DFT results

| compound | space group | theory | remark | calculated electronic band gap [eV] | measured |
|---|---|---|---|---|---|
| Tl2CaPbO6 | R3 | DFT-HSE06 | - | 1.3 | - |
| SrAuF4 | I4/mcm, no. 140 | DFT-HSE06 | - | 3.1 | - |
| PuSe2Br2 | P-1, no. 2 | DFT-HSE06 | - | 0.9 | - |
| K2PmDyS4 | P2/m | DFT-HSE06 | 4f levels left out | 3.1 | - |
| Pt3As2 | C2/c, no. 15 | DFT-HSE06 | - | 0.0 | - |
| barium manganese arsenide | I4/mmm, no. 139 | DFT-HSE06 | - | 1.1 | band gap = 0.86 eV (single crystal, infrared transmission) |
| Sc2Cu2In | P4/mbm, no. 127 | DFT-r2SCAN | - | 0.0 | - |
| RhNb4S8 | P63/mmc | DFT-HSE06 | - | 0.0 | - |
| LiBaAcO3 | Cmcm, no. 63 | DFT-HSE06 | - | 4.3 | - |
| CdSnSbP | I212121 | DFT-HSE06 | - | 0.4 | - |
| NaAg2InF8 | I422 | DFT-HSE06 | - | 3.1 | - |
| V4O5(AsO4)2 | P1, no. 1 | DFT-r2SCAN | - | 0.8 | - |
| RbNp2Cl6 | P-1, no. 2 | DFT-HSE06 | - | 2.2 | - |
| SrIrO3 | R-3c, no. 167 | DFT-HSE06 | - | 0.5 | SrIrO3 (Pnma): band gap = 0 eV (a metal, no gap) |
| CuInHfSe4 | Imma, no. 74 | DFT-HSE06 | - | 0.9 | - |
| C6H12N2O3 | P-1, no. 2 | DFT-HSE06 | - | 6.1 | - |